crystal; symmetry; case; measured; theory; remark; maximum zone-center phonon frequency (no LO-TO splitting) [cm-1]
δ-TiN; -; +2% axial strain in the [001] direction; -; MEAM (force field); without LO-TO splitting; 493
FeIr3PtNi3; P-4m2; -; -; PET-OMat-S (machine-learned potential); without LO-TO splitting; 249
LiCuS; P63/mmc; +2% biaxial strain in the (0001) plane; -; GGA-PBE; without LO-TO splitting; 342
Zr4MgAlC2; P-6m2; -; -; PET-OMat-S (machine-learned potential); without LO-TO splitting; 559
InScO3; P63/mmc; pressure: 3 GPa; -; PET-OMAD-S+D3(BJ) (machine-learned potential); without LO-TO splitting; 670
B2NP; R3m; -; -; GGA-PBEsol; without LO-TO splitting; 987
Na6SiS; P-6m2; -; -; PET-OMat-S (machine-learned potential); without LO-TO splitting; 235
Hg2NaAlAs2; Ibam; -; -; GGA-PBE; without LO-TO splitting; 319
CdNaO2; P4/mmm; -; -; GGA-PBEsol; without LO-TO splitting; 449
Al2InGaO6; R3; -; -; GGA-PBEsol; without LO-TO splitting; 678
MnB2; P6/mmm; -; -; r²SCAN; "not the ground state; doubtful; without LO-TO splitting"; 643
GeSi5; I-4m2; -1.5% biaxial strain in (110), no Poisson relaxation; -; GGA-PBEsol; without LO-TO splitting; 513
Zn2InAlO5; P63/mmc; (0001) biaxial strain, ε = +2%; -; GGA-PBEsol; without LO-TO splitting; 735
TaVCSi; R3m; -; -; GGA-PBE; without LO-TO splitting; 685
rock-salt SnTe; -; +2.25% biaxial strain in (0001), no Poisson relaxation; unstrained SnTe (rock salt, Fm-3m): zone-centre TO phonon 3.2 meV (4 K); PET-OMat-S (machine-learned potential); without LO-TO splitting; 72
B2 IrAl; Pm-3m; -; -; GGA-PBEsol; without LO-TO splitting; 294
ordered NbGe0.5Sn0.5; P-6m2; -; -; PET-MAD-S 1.6 (machine-learned potential); without LO-TO splitting; 238
Ga4Al2P5Sb; Cm; -; -; MACE-MPA-0 (machine-learned potential); without LO-TO splitting; 420
GeSn2N4; I-42d; -; -; GGA-PBE; without LO-TO splitting; 744
CaF2-type NiSi2; -; -; -; GGA-PBE; without LO-TO splitting; 313
cubic perovskite SrTiO3; -; -; highest zone-centre phonon 546 cm⁻¹ (cubic perovskite, earlier experimental reports); WC; without LO-TO splitting; 543
Ta5Nb3C8; R-3m; -; -; MACE-MPA-0 (machine-learned potential); without LO-TO splitting; 679
Sn3SiC4; P-43m; -; -; DFT-LDA; without LO-TO splitting; 706
Au3SnSb; P2/m; -; -; PET-OMat-S (machine-learned potential); without LO-TO splitting; 140
Ge3Hf3N8; Pm; -; -; PET-OMat-S (machine-learned potential); without LO-TO splitting; 850
ordered MgS0.25Te0.75; P-4m2; -; -; PET-OMat-S (machine-learned potential); without LO-TO splitting; 305
fluorite-type TiH2; -; pressure: 6 GPa; -; GGA-PBE; without LO-TO splitting; 1338
NiAs-type TiAs; -; -; -; GGA-PBEsol; without LO-TO splitting; 283
CaSnTi2O6; Pmm2; -; -; MACE-MPA-0 (machine-learned potential); without LO-TO splitting; 804
CsBiMo2O8; P-3m1; -; -; GGA-PBEsol; without LO-TO splitting; 941
MoSi2C3; P3m1; -; -; PET-OMat-S (machine-learned potential); without LO-TO splitting; 848
Mg2Pb; Fm-3m; -; -; AM05; without LO-TO splitting; 232